Within rVV10, monoclinic Sn3TeS3Se2 [#8] is found to have a calculated bandgap of 0.00 eV.

Within HSE06, Sn5Se7 [C2/m] (remark: doubtful) is found to have a calculated bandgap of 0.20 eV.

Within r2SCAN, monoclinic BaAuNaTeSe [#3] (-1.6% uniaxial deformation along [010]) is found to have a calculated bandgap of 2.29 eV.

tetragonal K3OI [#123] was studied in M05, where its calculated bandgap equals 3.23 eV.

rhombohedral ordered Mg0.4Cd0.6S0.6Te0.4 [#160] was studied in revM06, where its calculated bandgap equals 2.36 eV.

orthorhombic Sc2InN3 (scandium indium nitride) [#71] (+1% uniaxial deformation along [100]) was studied in HSE06, where its calculated bandgap equals 2.26 eV.

Within HSE06, monoclinic ordered Mg0.6Zn0.4O [#12] ((010) in-plane biaxial strain of +1.5%, no out-of-plane cell relaxation) is found to have a calculated bandgap of 4.16 eV.

Within LDA, hexagonal Be-Ti compound Be5Ti [#191] is found to have a calculated bandgap of 0.00 eV.

Within r2SCAN+SOC, HfSi7 [Fm-3m] is found to have a calculated bandgap of 0.00 eV.

rock-salt strontium selenide ((001) in-plane biaxial strain of -3.6%, no out-of-plane cell relaxation) was studied in HSE06, where its calculated bandgap equals 2.90 eV. When unstrained SrSe (Fm-3m) is measured, the band gap is 3.81 eV (single crystal, optical spectra).

polar orthorhombic hafnium dioxide [#29] ((100) in-plane biaxial strain of -1%) was studied in mBJ, where its calculated bandgap equals 6.10 eV. Experiment gives unstrained HfO2 (monoclinic, P21/c) a band gap of 5.7 eV.

tetragonal V3Ta2NbC6 (vanadium tantalum niobium carbide) [#99] was studied in HSE12, where its calculated bandgap equals 0.00 eV.

Within HSE06, LaYMn2Co2P4 [C222] is found to have a calculated bandgap of 0.00 eV.

Within HSE06, orthorhombic ordered Hg0.25Mg0.5Zn0.25Se0.25Te0.75 [#38] is found to have a calculated bandgap of 1.32 eV.

monoclinic CsKPdO2 (cesium potassium palladium oxide) [#12] was studied in mBEEF, where its calculated bandgap equals 1.84 eV.

orthorhombic ordered In0.75Al0.25P0.25As0.75 [#25] was studied in LDA, where its calculated bandgap equals 0.31 eV.

Within PBEsol+SOC, cubic Mg-Er compound Mg3Er [#225] is found to have a calculated bandgap of 0.00 eV.

Within OFR2, Pb5C4Ge [I-4m2] (-0.5% biaxial strain in the (001) plane) is found to have a calculated bandgap of 0.00 eV.

orthorhombic Ba2Tl2O5 (barium thallium oxide) [#46] ((001) in-plane biaxial strain of +1.2%) was studied in PBEsol, where its calculated bandgap equals 0.00 eV.

Within HSEsol, trigonal Sc2AlN3 (scandium aluminum nitride) [#164] is found to have a calculated bandgap of 1.31 eV.

Within B1WC, orthorhombic ordered In0.25Ga0.75P0.75As0.25 [#38] (-0.5% uniaxial deformation along [001]) is found to have a calculated bandgap of 1.81 eV.

cubic cuprous nitride ((110) in-plane biaxial strain of +2.4%) was studied in HSE06, where its calculated bandgap equals 0.91 eV. Measurements on unstrained Cu3N (anti-ReO3, Pm-3m) find an optical gap of 1.92 eV (UV-vis absorption).

Within LC-ωPBE, CaS2 [Immm] is found to have a calculated bandgap of 6.42 eV.

orthorhombic ordered In0.5Ga0.5P0.5Sb0.5 [#25] (+3% uniaxial deformation along [100]) was studied in SCAN0, where its calculated bandgap equals 1.44 eV.

w-boron nitride was studied in DD-RSH-CAM, where its calculated bandgap equals 7.58 eV. When BN (phase not stated) is measured, the band gap is 6.0 eV.

Within PBEsol+DMFT, tetragonal LaCoSi (lanthanum cobalt silicide) [#109] is found to have a calculated bandgap of 0.00 eV.

tetragonal Cd2SiO4 (cadmium orthosilicate) [#122] (using the Zn2SiO4 cell parameters) was studied in B1WC, where its calculated bandgap equals 3.20 eV.

tetragonal Sc-Ru-Ir compound Sc3Ru2Ir [#123] was studied in PBEsol, where its calculated bandgap equals 0.00 eV.

Within HSE06, orthorhombic ordered RbLiZn0.5Cd0.5Se2 [#21] (using the Rb2Li2MgZnSe4 cell parameters) is found to have a calculated bandgap of 2.75 eV.

trigonal ScRbGeCl6 [#149] was studied in GW (G₀W₀@PBE), where its calculated bandgap equals 5.81 eV.

Within r2SCAN+SOC, W8Hg [I4/mmm] is found to have a calculated bandgap of 0.00 eV.

Within HSE03+SOC, monoclinic Ta-W compound TaW3 [#10] is found to have a calculated bandgap of 0.00 eV.